Computed values

formula, symmetry, case, method, result, measured
SiO2, "Cmc21, no. 36", -, r2SCAN+rVV10, volume 16.7 Å³/atom, "volume 16.90 Å³/atom (150 K, diffraction)"
Zr4CuP, "P4/mcc, no. 124", -, r2SCAN meta-GGA, density 6.75 g/cm³; energy above competing phases 65 meV/atom; cohesive energy 5.63 eV/atom; states at Fermi level 0.81 per eV per atom, -
ordered SrI1.5Br0.5, "P21, no. 4", -, r2SCAN+rVV10, "largest coupling of a longitudinal thickness vibration 14.2 %; largest longitudinal piezoelectric strain coefficient 27.4 pC/N; largest longitudinal piezoelectric stress coefficient 0.67 C/m²; largest transverse coefficient e31,f of a clamped film 0.37 C/m²; largest longitudinal piezoelectric voltage coefficient 240.1 mV m/N; largest harvesting figure e31,f²/ε 1.5 GPa", -
LiTi2N3, P-3m1, -, r2SCAN+D4, density 4.21 g/cm³, -
AcAl3S6, "R3, no. 146", -, r2SCAN meta-GGA, calculated least direct gap 3.34 eV, -
NaTiO(BO3), Pnma, -, r2SCAN meta-GGA, calculated least direct gap 3.04 eV, -
CsBF4, P4/n, -, r2SCAN meta-GGA, calculated least direct gap 9.03 eV, -
Na5LiO2Se, "P4/mmm, no. 123", -, r2SCAN meta-GGA, static dielectric constant 6.2, -
Y2O3, "C2/m, no. 12", temperature: 300, "Boltzmann equation in PET-MAD, on a structure that the potential relaxed and DFT didn't", share of the lattice thermal conductivity that is tunnelling between modes at 300 K by the Boltzmann equation in a learned potential 19 %; share of the heat-carrying phonons' scattering that is by four-phonon collisions at 300 K by the Boltzmann equation in a learned potential 11 %; free path beyond which half of the heat is carried at 300 K by the Boltzmann equation in a learned potential 14.5 nm, -
B2SeS, P63mc, -, r2SCAN meta-GGA, volume 15.9 Å³/atom, -
Ag2HgAl2Se5, "C2, no. 5", -, r2SCAN meta-GGA, density 5.63 g/cm³; cohesive energy 3.23 eV/atom, -
CsAgTe, "P-6m2, no. 187", -, r2SCAN+rVV10, calculated least direct gap 1.00 eV, -